Calculated properties

Task: estimate the HSE06 result for Rb2SiSb2 (Ibam, no. 72).
Answer: V/N 39.6 Å³ per atom

Task: estimate the PBEsol result for Ga4S4SeTe (C2/m, no. 12) (at 3 GPa).
Answer: V/N 18.3 Å³ per atom

Task: estimate the rev-vdW-DF2 result for CH4N2Se (P4/nmm, no. 129) (at 0.5 GPa).
Answer: V/N 11.7 Å³ per atom

Task: estimate the r2SCAN+D3(BJ) result for GaAl2B5N8 (P3m1, no. 156).
Answer: V/N 10.8 Å³ per atom

In experiments on C6H10F6N2Si (P2/c), the volume is 9.40 Å³/atom (100 K, diffraction).
Q: What does r2SCAN+rVV10 give for C6H10F6N2Si (P2/c, no. 13)?
A: The V/N is 9.0 Å³ per atom.

Task: estimate the PBEsol result for InAlWO6 (P-31c, no. 163) (biaxially strained by -2.4% in the (11-20) plane).
Answer: V/N 10.7 Å³ per atom

In the lab, unstrained CdS (F-43m) shows a volume of 24.81 Å³/atom (diffraction).
Task: estimate the r2SCAN result for rock-salt cadmium(II) sulfide (Fm-3m, no. 225) (biaxially strained by -3% in the (110) plane).
Answer: V/N 19.7 Å³ per atom

Q: What does TM give for In4As (P-3m1, no. 164)?
A: The V/N is 23.9 Å³ per atom.